DFT results

[BLYP] InGa3P2As2 (space group Pmm2), +1% biaxial strain in the (001) plane: m_h* (harmonic average over directions) = 0.112 m0
[optB88-vdW] mercury(I) bromide (space group I4/mmm), -1.6% uniaxial deformation along [100]: theoretical bandgap = 1.8 eV
[r2SCAN] Zn2CdSeTe2 (space group Cm), +1.2% biaxial strain parallel to (010): m_h* (harmonic average over directions) = 0.238 m0, energy relative to the unstrained structure = 2.396 meV/atom, mean biaxial stress (tension positive) = 1.114 GPa
[PBE+U] RbAgCrO3 (space group Pnma): enthalpy of formation = -1.5 eV/atom
[PBE] wolframite-type scandium tantalate, at p = 5 GPa: theoretical lowest direct band-gap energy E_dir = 4.138 eV
[PBEsol] BiLi3Te3 (space group R3c): theoretical lowest direct band-gap energy E_dir = 1.761 eV
[PBE+D3(BJ)] In2SeS (space group P-6m2), -1% uniaxial strain along [11-20]: energy relative to the unstrained structure = 0.537 meV/atom, uniaxial stress (+ tensile, − compressive) = -0.602 GPa
[mBJ] Sc3InO6 (space group R3): theoretical lowest direct band-gap energy E_dir = 5.660 eV
[PBE+D3(BJ)] Al4Se3S (space group P3m1): a = 3.684 Å, lattice constant c = 16.16 Å, mass density = 3.294 g cm⁻³, average nearest-neighbor distance ⟨d_NN⟩ = 2.418 Å, minimum first-shell distance around Se = 2.439 Å, distance from selenium to the furthest atom in its first coordination sphere = 2.440 Å
[PBE] ordered TaW0.5Mo1.5C3 (space group Cm), +3% uniaxial deformation along [001]: theoretical bandgap = 0.0 eV
[PBEsol] AlTh (space group Cmcm), +1.2% uniaxial deformation along [100]: cell volume per atom = 26 Å3/atom
[SevenNet-0 (machine-learned potential)] AlLaMgO4 (space group I4mm): lowest q = 0 optical phonon frequency ν_opt (minus sign if imaginary) = -288.1 cm^-1
[revPBE] NiNbSi (space group F-43m), at p = 6 GPa (remark: without LO-TO splitting): highest optical phonon frequency at Γ = 314 cm^-1
[LDA] ordered In0.25Ga0.75Te (space group P3m1) (remark: doubtful: it includes the strain energy of another functional's geometry): enthalpy of formation = -0.3 eV/atom
[RPBE] ordered Cd0.5Zn0.5Se0.5Te0.5 (space group P3m1) (remark: doubtful: so small a gap may close between the k-points): theoretical bandgap = 0.1 eV
[PBEsol] Al5CuAg4 (space group P-6m2), +1.12% [11-20]/[0001] shear strain: average nearest-neighbor distance ⟨d_NN⟩ = 2.691 Å, minimum first-shell distance around Ag = 2.753 Å, distance from silver to the furthest atom in its first coordination sphere = 2.898 Å
[r2SCAN] 2H-BaMnO3 (space group P63/mmc), no spin (remark: doubtful: it includes the strain energy of another functional's geometry): ΔE vs. FM start = 1530 meV per Mn atom
[LDA] GaAlBN3 (space group Cm), at 4 GPa: electron effective mass = 0.61 m0
[GW (G₀W₀@PBE)] rocksalt barium selenide, +3.6% uniaxial deformation along [111]: theoretical bandgap = 3.1 eV [measured: unstrained BaSe (Fm-3m): band gap 3.58 eV]
[PBE] NaCsTe (space group P4/nmm), lattice fixed to that of CsNaSe: theoretical lowest direct band-gap energy E_dir = 2.487 eV
[PBEsol] lead monoxide, two-dimensional (2D) nanosheet: a = 4.717 Å, cell parameter along the b axis = 5.539 Å, average nearest-neighbor distance ⟨d_NN⟩ = 2.229 Å, distance between the outermost atomic planes = 2.713 Å, minimum first-shell distance around O = 2.229 Å, distance from oxygen to the furthest atom in its first coordination sphere = 2.463 Å
[PBE] SnSiO4 (space group Pmn21), +2.4% biaxial strain in the (001) plane, other dimensions held: energy relative to the unstrained structure = 17.02 meV/atom, mean biaxial stress (tension positive) = 10.98 GPa
[PET-MAD-S 1.6 (machine-learned potential)] ordered HgSnS0.5Te1.5 (space group Pmmm): cell volume per atom = 28 Å3/atom
[PBE] SnSi2CGe2 (space group Imm2), +3.6% biaxial strain parallel to (100): a = 3.789 Å, cell parameter along the b axis = 11.73 Å, lattice constant c = 5.621 Å, mass density = 4.414 g cm⁻³, average nearest-neighbor distance ⟨d_NN⟩ = 2.169 Å, minimum first-shell distance around Sn = 2.326 Å